First-principles data

[r²SCAN+rVV10] cerium tetraboride [P4/mbm]: magnetization M = 0.03 μ_B/atom
[rev-vdW-DF2] potassium disilicate [Cc]: formation enthalpy = -2.63 eV per atom [observed: formation enthalpy = -2508.7 kJ/mol, or -2.889 eV/atom (monoclinic, 298 K)]
[r²SCANh] ceria (CeO2) [Fm-3m]: calculated band gap = 3.13 eV [observed: band gap = 3.23 eV (fluorite, diffuse reflectance)]
[PBE0] Ba5(BO3)3F [Pnma]: a = 7.668 Å, lattice constant b = 14.902 Å, c = 10.281 Å [observed: a = 7.608, b = 14.83, c = 10.287 Å (293 K, diffraction, on the paper's own axes)]
[r²SCANh] barringerite (diiron phosphide): volume = 11.9 Å^3/atom [observed: volume = 11.42 Å³/atom (85 K, diffraction)]
[B3LYP] Mn3O4 [I41/amd] (remark: the highest of several in any direction): zone-centre longitudinal optic mode frequency = 702 1/cm
[GGA-PBE] Tm2ZnS4 [Pnma] (remark: 4f levels left out): calculated band gap = 2.38 eV [observed: band gap = 3.6 eV (olivine type)]
[r²SCAN+rVV10] Heusler Pd2HfAl [Fm-3m]: a = 6.366 Å [observed: a = 6.37 Å (L2_1, polycrystal, powder XRD Rietveld)]
[rVV10] inverse Heusler Fe2CoSi: magnetization M = 1.24 μ_B/atom [observed: saturation moment per atom = 1.3 μB (polycrystal, 1.8 K, SQUID magnetometry)]
[HSE] RbClO3 [R3m]: volume = 19.0 Å^3/atom [observed: volume = 17.51 Å³/atom (diffraction)]
[HISS] In4(P2S6)3 [P21/c], on the r2SCAN+rVV10 structure: calculated minimum direct energy gap = 3.13 eV
[optB86b-vdW] NaYTe4O10 [P42/nbc]: calculated band gap = 3.13 eV